Calculated properties

Compound; Space group; System; measured; Functional; Remark; Result
isoferroplatinum (FePt3); -; -; ordered moment 3.3 μB (for Fe, neutron diffraction); r2SCANh; -; "spin magnetic moment of Fe 3.76 μ_B; spin magnetic moment of Pt 0.56 μ_B"
marcasite-type CrSb2; -; -; -; AM05; -; E_f 0.1 eV atom⁻¹
beryllonite (NaBePO4); P21/c, #14; -; volume 10.65 Å³/atom (diffraction); PBE0; -; V/N 11 Å3/atom
rhombohedral Tl2O; R-3m, #166; -; volume 22.51 Å³/atom (diffraction); r2SCAN0; -; V/N 24 Å3/atom
CaC2-type LaC2; -; -; volume 16.95 Å³/atom (diffraction); AM05; -; V/N 17 Å3/atom
hexagonal Ti5Si3; P63/mcm, #193; -; -; BLYP; -; spin magnetic moment of Ti 0.00 μ_B
perovskite GdMnO3; -; -; -; r2SCAN+D3; -; magnetization M 0.6 Bohr magnetons per atom
NiSO4; Cmcm; -; volume 10.68 Å³/atom (diffraction); DFT (r2SCAN); -; V/N 11 Å3/atom
orthorhombic EuMnO3; -; -; -; HSE06+D3; -; "spin magnetic moment of Eu 5.87 μ_B; spin magnetic moment of Mn 3.28 μ_B"
Co2TiSi; Fm-3m; -; formation enthalpy -245 kJ/mol (give or take 0.018, at 298 K, by direct synthesis calorimetry); vdW-DF-cx; -; E_f -0.7 eV atom⁻¹
tetragonal YVO4; I41/amd, #141; -; a = 7.1, c = 6.27 Å (X-ray diffraction); MS2; -; "a-axis lattice constant 7.132 Å; lattice parameter c 6.272 Å"
monoclinic CrP4; C2/c, #15; -; -; HSEsol; -; characteristic Debye temperature Θ 613 K
triclinic V4O7; P-1, #2; -; -; AM05; -; spin magnetic moment of V 0.41 μ_B
monoclinic CuF2; P21/c, #14; -; -; AM05; in its own antiferromagnetic order; magnetization M 0.0 Bohr magnetons per atom
monoclinic KCu4AsS4; P21, #4; -; volume 19.65 Å³/atom (293 K, diffraction); DFT (r2SCAN); -; V/N 19 Å3/atom
hexagonal Nd3Ni13B2; P6/mmm, #191; -; a = 5.005, c = 10.904 Å (diffraction); DFT (r2SCAN); -; "a-axis lattice constant 4.992 Å; lattice parameter c 10.827 Å"
orthorhombic Cs2HgSn3Se8; P212121, #19; at the r2SCAN+rVV10 geometry; band gap 1.96 eV (orthorhombic); HSE06 with spin-orbit coupling; -; computed minimum vertical gap between the valence and conduction bands 1.79 eV
zinc-blende InP; F-43m; -; volume 25.03 Å³/atom (diffraction); optB88-vdW; -; V/N 26 Å3/atom
YGG (Y3Ga5O12); -; -; a = 12.29 Å (garnet, single crystal); hybrid DFT (HSE06); -; a-axis lattice constant 12.286 Å
scheelite-type PbWO4; I41/a; -; -; PBE+U; -; "isotropic shear modulus 23.2 GPa; Young's modulus of a randomly oriented polycrystal 62.1 GPa; aggregate Poisson's ratio 0.342; single-crystal elastic constant C11 101 GPa; single-crystal elastic constant C12 59.3 GPa; single-crystal elastic constant C13 47.5 GPa"
antifluorite K2S; -; at the r2SCAN+rVV10 geometry; -; PBEsol-1/2; -; computed VBM–CBM gap 4.4 eV
hexagonal VB2; -; -; Young's modulus 510 GPa; optB88-vdW; -; "isotropic shear modulus 233 GPa; Young's modulus of a randomly oriented polycrystal 548 GPa; aggregate Poisson's ratio 0.174; single-crystal elastic constant C11 669 GPa; single-crystal elastic constant C12 120 GPa; single-crystal elastic constant C13 125 GPa"
Ta3N5; Cmcm; -; a = 3.886, b = 10.212, c = 10.262 Å (diffraction, on the paper's own axes); DFT (LDA); -; "a-axis lattice constant 3.852 Å; cell length b 10.156 Å; lattice parameter c 10.173 Å"
2D layered perovskite Cs3Sb2I9; -; at the r2SCAN+rVV10 geometry; -; G0W0 from HSE06; -; computed minimum vertical gap between the valence and conduction bands 2.52 eV
L12 LiAl3; -; -; a = 4.01 Å (δ' (L1_2), precipitate in Al-Li alloys); optB88-vdW; -; a-axis lattice constant 4.033 Å
CrB-type NbB; -; -; -; vdW-DF3-opt2; -; E_f -0.8 eV atom⁻¹
rubidium-intercalated graphite (RbC8); -; -; -; RPBE; -; V/N 14 Å3/atom
tetragonal YNi2B2C; I4/mmm, #139; -; -; B3LYP; -; V/N 11 Å3/atom
orthorhombic TlPbI3; Cmcm, #63; -; volume 40.81 Å³/atom (diffraction); vdW-DF2; -; V/N 46 Å3/atom
CoPt3; Pm-3m; -; -; r2SCAN+rVV10; -; energy of cohesion 5.97 eV atom⁻¹
Gd2CuO4; I4/mmm; -; -; DFT (r2SCAN); in its own antiferromagnetic order; magnetization M 0.0 Bohr magnetons per atom
CsCl-type CsI; Pm-3m, #221; -; shear modulus 7.1 GPa (cubic, 293 K, polycrystal average from single-crystal data), Young's modulus 18 GPa, Poisson's ratio 0.268 (CsCl structure, polycrystal, 298 K, Voigt-Reuss-Hill average of single-crystal constants, from single-crystal elastic constants), C11 24.5 GPa (CsCl structure, single crystal, 298 K, adiabatic, ultrasonic), C12 6.7 GPa (300 K); r2SCAN0; -; "isotropic shear modulus 7.31 GPa; Young's modulus of a randomly oriented polycrystal 18.2 GPa; aggregate Poisson's ratio 0.243; single-crystal elastic constant C11 24.0 GPa; single-crystal elastic constant C12 5.7 GPa; single-crystal elastic constant C13 5.7 GPa"